At the r2SCAN+rVV10 level, orthorhombic Mo$_3$VS$_8$ (molybdenum vanadium sulfide) (Imm2) shows a volume of 18 Å³/atom.
According to GGA-PBEsol, tetragonal La$_2$Bi$_2$In$_2$O (lanthanum bismuth indium oxide) (I4/mmm) has a volume of 28 Å³/atom.
At the BEEF-vdW level, tetragonal BaCd$_4$GeSi$_2$ (P4/mmm) shows a volume of 25 Å³/atom.
According to BEEF-vdW, rhombohedral S (R$\bar{3}$m) has a volume of 24 Å³/atom. In the lab, S (Fddd) shows a volume of 25.52 Å³/atom (diffraction).
At the r2SCAN+rVV10 level, hexagonal WSe$_2$ (tungsten selenide) (P$\bar{6}$m2) (at 1.5 GPa) shows a volume of 21 Å³/atom. Measurements on WSe2 (P63/mmc) at ambient pressure find a volume of 20.15 Å³/atom (diffraction).
According to rev-vdW-DF2, Li2TeCl6 (P-31m) (P-31m order with 67% unlike pairs) has a volume of 23 Å³/atom.
According to LAK, orthorhombic Be$_8$HfTa$_3$ intermetallic (Fmmm) has a volume of 12 Å³/atom.
At the CHGNet 0.3.0 (machine-learned potential) level, CF-type CaAl$_2$O$_4$ (at 16 GPa) shows a volume of 9 Å³/atom. Measurements on CaAl2O4 (P21/c) at ambient pressure find a volume of 12.76 Å³/atom (diffraction).
According to HSE, Sr4AuCd3 (Pmm2) has a volume of 35 Å³/atom.
According to CHGNet 0.3.0 (machine-learned potential), orthorhombic IrCr$_2$SbO$_8$ (Cmmm) has a volume of 11 Å³/atom.
According to GGA-PBEsol, MgCd2SSe2 (Imm2) has a volume of 26 Å³/atom.
According to GGA-PBEsol, trigonal BaSi2 (P-3m1) has a volume of 24 Å³/atom. As measured, it has a volume of 25.20 Å³/atom (diffraction).